Simulation summary

Task: estimate the r²SCAN result for Br3Ca2O2 (C2/m, monoclinic).
Answer: calculated band gap 0.00 eV

Task: estimate the r²SCAN result for MnP-type nickel germanide (-1% biaxial strain in the (001) plane).
Answer: volume per atom 13.2 A^3/atom
Experimentally, unstrained NiGe (Pnma) has a volume of 13.40 Å³/atom (diffraction).

Task: estimate the optB88-vdW result for Bi3GaHf2 (P-4m2, tetragonal) (at 3 GPa).
Answer: DOS near EF (about ±0.2 eV) 0.464 states/eV per atom

Task: estimate the PBEsol result for AsW (P4/nmm, tetragonal).
Answer: volume per atom 15.5 A^3/atom

Q: What does PBEsol give for MgO6SnTe (P312, trigonal)?
A: The total (electronic + ionic) dielectric constant is 10.7.

Task: estimate the r²SCAN result for Cu2PbSe4Zn (I-42m, tetragonal) (remark: without LO-TO splitting).
Answer: ω_max(Γ) 219 cm-1

Task: estimate the MS-PBEl result for As2Se4Sr (P1, triclinic).
Answer: E_f -0.64 eV atom⁻¹

Q: What does HSE06 give for YSi2 (P6/mmm) (+3.6% uniaxial strain along [1-100])?
A: The calculated band gap is 0.00 eV.
Experimentally, unstrained YSi2 (phase not stated) has a band gap of 0 eV (metallic, no gap).